Calculated properties

r2SCAN+rVV10 run on AlPrBa2Se5 (space group Cmc21) finished: volume = 30.1 Å3/atom
r2SCAN+U run on Fe4O5 (space group I4/m) finished: volume = 10.3 Å3/atom; vs experiment: Fe4O5 (Cmcm): volume = 9.94 Å³/atom (diffraction)
r²SCAN run on PdNi7Si8 (space group P-1) finished: volume = 12.3 Å3/atom
OFR2 run on B2 GaCo finished: volume = 11.5 Å3/atom; vs experiment: volume = 11.98 Å³/atom (diffraction)
r2SCAN+U run on Fe3Bi2Li5O10 (space group P1) finished: volume = 11.1 Å3/atom
r²SCAN run on α-Mg2V2O7 (space group P21/c) finished: volume = 11.7 Å3/atom; vs experiment: volume = 11.74 Å³/atom (diffraction)
r²SCAN run on CuLaSrSi3 (space group Fmmm) finished: volume = 21.9 Å3/atom
r2SCAN+rVV10 run on Bi3CaO7 (space group Pnma) finished: volume = 15.1 Å3/atom
r²SCAN run on InAg6Li3 (space group P21/m) finished: volume = 17.1 Å3/atom
r²SCAN run on CuZrGeAs (space group P4/nmm) finished: volume = 16.6 Å3/atom
r2SCAN+rVV10 run on Nb5Sb4 (space group I4/m) finished: volume = 21.2 Å3/atom; vs experiment: volume = 21.02 Å³/atom (diffraction)
r2SCAN+rVV10 run on PdSrTeO6 (space group P312) finished: volume = 13.9 Å3/atom
r²SCAN run on Ga6TiLi (space group P4/mmm) finished: volume = 15.4 Å3/atom
r2SCAN+rVV10 run on Ga2Ca5Sb6 (space group Pbam) finished: volume = 28.7 Å3/atom
r²SCAN run on Zr3SiO (space group Cmcm) finished: volume = 16.5 Å3/atom
r2SCAN+rVV10 run on Sc2CuSe4 (space group Fd-3m) finished: volume = 22.7 Å3/atom